First-principles data

Task: estimate the optB88-vdW result for O_N (site 2 of 4) in GeSi2N4 [P2_1/m, monoclinic] (1 in 16).
Answer: calculated widest gap in the density of states around EF 3.369 eV and calculated E_gap (HOMO-LUMO) 0.000 eV

Q: What does PBEsol+D3 give for a neutral Cs vacancy (4-fold site) in Cs2Se [Pnma] (24-atom cell)?
A: The calculated widest gap in the density of states around EF is 1.904 eV and the calculated E_gap (HOMO-LUMO) is 0.000 eV.

Q: What does HSE06@PBE give for neutral V_O (next to 1 Si) in ordered Sn0.5Ge0.25Si0.25O2 [Pmmm, orthorhombic] (24-atom cell)?
A: The calculated widest gap in the density of states around EF is 2.496 eV and the calculated E_gap (HOMO-LUMO) is 2.496 eV.

Q: What does r2SCAN give for neutral V_O (site 3 of 6) in SiCO4 [P2, monoclinic] (36-atom cell)?
A: The calculated widest gap in the density of states around EF is 4.137 eV and the calculated E_gap (HOMO-LUMO) is 4.137 eV.

Q: What does PBE give for a neutral O interstitial in Ge2N2O [Cmc21] (30-atom cell)?
A: The calculated widest gap in the density of states around EF is 2.214 eV and the calculated E_gap (HOMO-LUMO) is 2.214 eV.

Task: estimate the GFN1-xTB (tight binding) result for B substituting for C (site 4 of 5) in SnSi4C5 [R3m] (1 in 15).
Answer: calculated widest gap in the density of states around EF 1.359 eV and calculated E_gap (HOMO-LUMO) 0.000 eV

Task: estimate the PBEsol result for In5Al2P7 [R3m, rhombohedral].
Answer: calculated widest gap in the density of states around EF 1.055 eV and calculated E_gap (HOMO-LUMO) 1.055 eV

Task: estimate the PBEsol result for Al2Ga2SiO8 [C2/m, monoclinic].
Answer: calculated widest gap in the density of states around EF 3.114 eV and calculated E_gap (HOMO-LUMO) 3.114 eV

Q: What does PBE+D3(BJ) give for a neutral Sn vacancy (site 1 of 2) in TiSn2S3Se3 [P3m1] (36-atom cell) (remark: doubtful: the cells may differ in a second way, such as a distortion that only some of them made, so their differences needn't come from the stated change)?
A: The calculated widest gap in the density of states around EF is 0.383 eV and the calculated E_gap (HOMO-LUMO) is 0.383 eV.

Task: estimate the PBE result for fluorite calcium fluoride.
Answer: calculated widest gap in the density of states around EF 7.406 eV and calculated E_gap (HOMO-LUMO) 7.406 eV
Measurements on CaF2 (Fm-3m) find a band gap of 11.92 eV.

Q: What does optB88-vdW give for Sn3S2Se4 [P3m1]?
A: The calculated widest gap in the density of states around EF is 0.553 eV and the calculated E_gap (HOMO-LUMO) is 0.553 eV.

Q: What does HSE06@PBE give for neutral O_i in zincite (zinc oxide) (36-atom cell)?
A: The calculated widest gap in the density of states around EF is 2.274 eV and the calculated E_gap (HOMO-LUMO) is 2.274 eV.
When undoped ZnO (P63mc) is measured, the band gap is 3.44 eV.

Task: estimate the HSE06@PBE result for O substituting for F in CdF2 [I4/mmm] (under -1.2% of biaxial strain in the (001) plane, 4.17% O) (remark: doubtful).
Answer: calculated widest gap in the density of states around EF 2.533 eV
As measured, undoped CdF2 (Fm-3m) has a band gap of 7.8 eV (an indirect gap, at an unstated temperature).

Task: estimate the PBE result for Mn_Li (site 2 of 2) in Li2ZrTeO6 [R3, rhombohedral] (1 in 8) (remark: doubtful: the moment doesn't fit the electron count, so bands are partly filled on this k-mesh).
Answer: calculated widest gap in the density of states around EF 0.972 eV and calculated E_gap (HOMO-LUMO) 0.000 eV
In experiments on undoped Li2ZrTeO6 (R3), the band gap is 4.06 eV.

Q: What does PBE give for Pb_Al in YAl2N3 [P-3m1, trigonal] (1 in 8)?
A: The calculated widest gap in the density of states around EF is 0.697 eV and the calculated E_gap (HOMO-LUMO) is 0.000 eV.

Q: What does HSE06@PBE give for Se_Te in magnesium telluride [F-43m, cubic] (1 in 16)?
A: The calculated widest gap in the density of states around EF is 3.016 eV and the calculated E_gap (HOMO-LUMO) is 3.016 eV.
Measurements on undoped MgTe (F-43m) find a band gap of 3.5 eV (quoted in the Experimental column of Table 1).